DFT results

trigonal AgCuAl₃ (P3m1, trigonal) | EAM (force field) (remark: without LO-TO splitting) | top zone-centre optical mode 287 cm-1
monoclinic HfTiS₄ (P2/m, monoclinic) | PBE+D3(BJ) (remark: without LO-TO splitting) | top zone-centre optical mode 347 cm-1
tetragonal TiAu₂ (I4/mmm, tetragonal) | MACE-MPA-0 (machine-learned potential) (remark: without LO-TO splitting) | top zone-centre optical mode 201 cm-1
tetragonal GaTaO₄ (I4₁/amd, tetragonal) | r2SCAN (remark: without LO-TO splitting) | top zone-centre optical mode 948 cm-1
WSSe, sheet, +1.5% biaxial strain in its plane | PBEsol (remark: without LO-TO splitting) | top zone-centre optical mode 413 cm-1
tetragonal Ba₂HgFeS₄ (P4/mmm, tetragonal) | PBEsol (remark: without LO-TO splitting) | top zone-centre optical mode 357 cm-1
AlB2-type NbB₂ | r2SCAN (remark: without LO-TO splitting) | top zone-centre optical mode 799 cm-1
CsGeBrI2 (Cm) | PBEsol (remark: without LO-TO splitting) | top zone-centre optical mode 160 cm-1
InP, ε_[001] = +1.6%, uniaxial | PET-OMat-S+D3(BJ) (machine-learned potential) (remark: without LO-TO splitting) | top zone-centre optical mode 296 cm-1 [measured: unstrained InP (zinc blende (B3), F-43m): highest zone-centre phonon 306.9 cm⁻¹ (confocal micro-Raman)]
trigonal MoSiC₂ (P3m1, trigonal) | PET-MAD-S 1.6 (machine-learned potential) (remark: without LO-TO splitting) | top zone-centre optical mode 808 cm-1
HfVO4 (I-4m2) | SevenNet-l3i5 (machine-learned potential) (remark: without LO-TO splitting) | top zone-centre optical mode 610 cm-1
α-NaCoO₂ | PBEsol (remark: without LO-TO splitting) | top zone-centre optical mode 577 cm-1 [measured: highest zone-centre phonon 586.4 cm⁻¹ (alpha, three-layer hexagonal cell, powder, 300 K, Raman)]
orthorhombic Pt₂GeSi (Pmn2₁, orthorhombic) | SevenNet-l3i5 (machine-learned potential) (remark: without LO-TO splitting) | top zone-centre optical mode 363 cm-1
Sr2HfO4 (I4/mmm), on the lattice of Sr2TiO4 | SevenNet-0 (machine-learned potential) (remark: without LO-TO splitting) | top zone-centre optical mode 767 cm-1
cubic RuSi₂ (Fm3̄m, cubic), constrained to the NiSi₂ lattice | LDA (remark: without LO-TO splitting) | top zone-centre optical mode 375 cm-1
CoCl₂, free-standing 2D crystal, biaxial strain ε∥ = +3.6% | PBE (remark: without LO-TO splitting) | top zone-centre optical mode 226 cm-1